tetragonal TeI4 (I4_1/amd, tetragonal); vdW-DF3-opt2; volume: 41.0 A^3/atom
orthorhombic HgSO4 (Pmn2_1, orthorhombic); revPBE+D3; volume: 13.2 A^3/atom; vs measured: volume 12.59 Å³/atom (diffraction)
cubic Co3O4; r2SCANh; volume: 9.3 A^3/atom; vs measured: volume 9.43 Å³/atom (296 K, diffraction)
monoclinic Tl2Te3 (Cc, monoclinic); SCAN; volume: 35.5 A^3/atom; vs measured: volume 32.91 Å³/atom (diffraction)
Ni2B (I4/mcm); BLYP; volume: 9.2 A^3/atom; vs measured: volume 8.82 Å³/atom (diffraction)
rhombohedral AgTaO3 (R3c, rhombohedral); DFT-r2SCAN; volume: 12.1 A^3/atom; vs measured: volume 12.10 Å³/atom (diffraction)
hexagonal Mn5Si3 (P6_3/mcm, hexagonal); vdW-DF2; volume: 13.0 A^3/atom; vs measured: volume 12.38 Å³/atom (diffraction)
GaN; DFT-r2SCAN; volume: 11.4 A^3/atom; vs measured: volume 11.52 Å³/atom (diffraction)